{"compound": "TaOCl2", "space_group": "C2/m", "method": "r2SCAN+rVV10", "mass per unit volume [g/cc]": 5.59, "energy relative to the most stable decomposition products [meV per atom]": -4, "cohesive energy [eV atom⁻¹]": 5.61}
{"compound": "HgMg2Ca", "space_group": "Cmcm, No. 63", "method": "r2SCAN meta-GGA", "net spin moment [μ_B/atom]": 0.00}
{"compound": "ThSe", "space_group": "Cmcm", "method": "r2SCAN meta-GGA", "E_f [eV atom⁻¹]": -1.56}
{"compound": "Ga4GeS4", "space_group": "Pa-3, No. 205", "method": "r2SCAN+rVV10", "mass per unit volume [g/cc]": 4.25, "energy relative to the most stable decomposition products [meV per atom]": 1, "cohesive energy [eV atom⁻¹]": 3.85}
{"compound": "Nb2CaO6", "space_group": "C2/m, No. 12", "measured": "Nb2CaO6 (Pbcn): volume 12.41 Å³/atom (diffraction)", "method": "r2SCAN+rVV10", "mean atomic volume [Å^3/atom]": 13.6}
{"compound": "AlCd2CuTe4", "space_group": "I-42m, No. 121", "method": "HSE06 hybrid DFT", "mean atomic volume [Å^3/atom]": 31.4}
{"compound": "Al6CaLi", "space_group": "Fm-3m, No. 225", "method": "r2SCAN meta-GGA", "mean atomic volume [Å^3/atom]": 18.0}
{"compound": "MoNb", "space_group": "Pm-3m, No. 221", "method": "r2SCAN meta-GGA", "net spin moment [μ_B/atom]": 0.00}